Formula & Symmetry & lab value & Method & Bulk modulus B0 [GPa] \\
\hline
CaCuSb & P63/mmc & - & r²SCAN+rVV10 & 60 \\
BiNbO4 & Pnna & - & DFT-r2SCAN & 88 \\
Co2P-type MnFeP & - & - & DFT-r2SCAN & 188 \\
NdTe2 & P4/nmm & - & r²SCAN+rVV10 & 62 \\
Cd2Sn2As3N & C2 & - & DFT-r2SCAN & 66 \\
CuMoO4-III & P-1 & bulk modulus 62 GPa (α, third-order Birch-Murnaghan fit, B' = 5.1, high-pressure powder XRD) & r²SCAN+U & 110 \\
CuCrO4 & P-1 & - & r²SCAN+U & 28 \\
LiGe3SbTe5 & R3m & - & DFT-r2SCAN & 32 \\
FeCoB2 & P21/m & - & DFT-r2SCAN & 271 \\
B3 MgSe & - & MgSe (Fm-3m): bulk modulus 62.8 GPa (powder, energy-dispersive X-ray diffraction under pressure) & DFT-r2SCAN & 50 \\
KNiH3 & P63/mmc & - & DFT-r2SCAN & 34 \\
V2PtN & P63/mmc & - & DFT-r2SCAN & 234 \\
B20 RhSn & - & - & DFT-r2SCAN & 160 \\
Ca3Mn3N5 & P-1 & - & DFT-r2SCAN & 103 \\
Mn3AuN & Pm-3m & - & DFT-r2SCAN & 152 \\
Tl4Sn & R-3m & - & r²SCAN+rVV10 & 40 \\
ZrGeSb & P4/nmm & - & DFT-r2SCAN & 105 \\
LiCu2PS4 & I-42m & - & DFT-r2SCAN & 67 \\
Zr2Mn3Ni & R-3m & - & DFT-r2SCAN & 109 \\
MnPt4Cu3 & I4/mmm & - & DFT-r2SCAN & 204 \\
InSbTe3 & P21/m & - & r²SCAN+rVV10 & 30 \\
Be4Te3Se & I-42m & - & r²SCAN+rVV10 & 65 \\
α-Cu3V2O8 & P-1 & bulk modulus 52 GPa (high-pressure synchrotron X-ray diffraction) & r²SCAN+U & 65 \\
Mg15Si & P-6m2 & - & DFT-r2SCAN & 42 \\